## monoclinic Ag$_2$HgGeTe$_3$S in Cm
HSE06 hybrid DFT results
net magnetic moment: 0.0 μB/atom

## cubic AlSb
QSGW with the vertex results
band gap by QSGW with the vertex: 2.03 eV
least direct gap by QSGW with the vertex: 2.53 eV
experimental value: band gap 1.62 eV (cubic, 298 K), smallest direct gap 2.4 eV (zincblende)

## SrPt2Bi2 in P21/m
r2SCAN meta-GGA results
shear modulus: 18 GPa
Young's modulus: 50 GPa

## Sc11Ga20RuO48 in F222
r2SCAN meta-GGA results
remark: the magnetic order is undecided
net magnetic moment: 0.1 μB/atom

## tetragonal TiAu$_4$ intermetallic in I4/m
r2SCAN meta-GGA results
density: 16.32 g/cm³
energy above competing phases: -11 meV/atom
cohesive energy: 3.95 eV/atom
states at Fermi level: 0.37 per eV per atom

## Cu2BeSiTe4 in I-4
the study of doping limits (r2SCAN, against HSE06's band edges) results
p-type doping limit above the valence-band top: -0.16 eV
n-type doping limit below the conduction-band bottom: 0.79 eV
lower doping limit: -0.16 eV

## cubic manganese tin telluride MnSn$_{15}$Te$_{16}$ in Im-3m
r2SCAN+rVV10 results
largest atomic moment: 4.52 μB
magnetisation: 0.00 T
lead of parallel spins over the best other order: -5 meV per magnetic atom

## orthorhombic CaPtZn$_2$ intermetallic in Pnma, (101) slab
r2SCAN meta-GGA results
work function: 2.4 eV

## rhombohedral ZnSbO$_3$ in R3
a fit to the RPA's screening (on r2SCAN's bands) results
inverse range of the screening: 1.42 Å⁻¹

## triclinic SbTeS$_5$ in P1
r2SCAN+rVV10 results
bulk modulus: 11 GPa

## monoclinic Ba$_2$NbO(PO$_4$)$_2$F in P2$_1$
r2SCAN meta-GGA results
formation energy: -3.1 eV/atom

## monoclinic iron cobalt germanide Fe$_5$CoGe$_6$ in P2/m, (010) slab
r2SCAN meta-GGA results
surface energy: 1.1 J/m2

## zinc-blende BeS in F-43m, no spin
r2SCANh results
formation energy: -1.2 eV/atom
experimental value: BeS (F-43m): formation enthalpy -233 kJ/mol (298 K, thermochemical tables)

## orthorhombic yttrium platinum germanide YPtGe in Pnma
r2SCAN meta-GGA results
shear modulus: 61 GPa
Young's modulus: 158 GPa

## trechmannite (AgAsS$_2$), (10-11) slab
r2SCAN+rVV10 results
ionization energy: 5.3 eV

## LiAlSi in F-43m
r2SCAN meta-GGA results
density: 1.99 g/cm³
energy above competing phases: -102 meV/atom
cohesive energy: 3.53 eV/atom

## orthorhombic Hf$_5$Sn$_2$ intermetallic in Cmcm, (010) slab, sites: 1
RPA, on RPBE's structures results
adsorption energy of H in the RPA: 0.05 eV

## monoclinic Rb$_{16}$K$_7$SrRh$_8$Cl$_{48}$ in Cm
r2SCAN meta-GGA results
formation energy: -1.7 eV/atom

## Zr6FeBi2 in P-62m
DFT-LDA results
net magnetic moment: 0.0 μB/atom

## monoclinic Cu$_2$VO$_3$(AsO$_4$) in Cc, (011) slab
r2SCAN+U+rVV10 results
surface energy: 0.7 J/m2

## orthorhombic BaPdIn intermetallic in Pbcm, (100) slab
RPA, on RPBE's structures results
adsorption energy of CO in the RPA: -0.87 eV

## BaPd5Si2 in Immm, (001) surface
RPBE results
adsorption energy of H by RPBE: -0.15 eV

## zinc blende InP, Mn$_{\mathrm{In}}$
the study of a defect (r2SCAN, against HSE06's band edges) results
defect's formation energy in mid-gap, under the growth that favours it: 0.77 eV

## hexagonal hafnium selenide Hf$_3$Se$_2$ in P6$_3$/mmc
r2SCAN meta-GGA results
volume: 20 Å³/atom

## ullmannite-type PdSbTe
r2SCAN+rVV10 results
shear modulus: 38 GPa
Young's modulus: 100 GPa

## monoclinic Nb$_4$Rh$_4$P$_4$H in Pm, treated as non-magnetic
r2SCAN meta-GGA results
density: 8.70 g/cm³
cohesive energy: 5.69 eV/atom
states at Fermi level: 0.506 per eV per atom

## orthorhombic cesium praseodymium mercury selenide CsPrHgSe$_3$ in Cmcm
r2SCAN+rVV10 results
volume: 33 Å³/atom
experimental value: volume 31.99 Å³/atom (153 K, diffraction)

## M'-HoTaO$_4$
HSE06 with spin-orbit coupling where it matters, at 300 K results
remark: without spin-orbit coupling
density-of-states mass of the electrons in HSE06: 2.95 mₑ

## tetragonal Cd$_2$SnGeP$_4$ in I-4
derived from HSE06, and from the study of doping limits (r2SCAN, against HSE06's band edges) results
span between the two doping limits: 1.39 eV

## cubic calcium copper iridium oxide CaCu$_3$Ir$_4$O$_{12}$ in Im-3, compare: mixture
DFT-LDA results
calculated band gap in LDA: 0.00 eV

## ZrTaNi6 in P-6m2, (10-10) surface, no spin
r2SCAN meta-GGA results
surface energy: 2.3 J/m2

## monoclinic copper scandium telluride Cu$_2$ScTe$_3$ in C2/m
r2SCAN+rVV10 results
formation energy: -0.6 eV/atom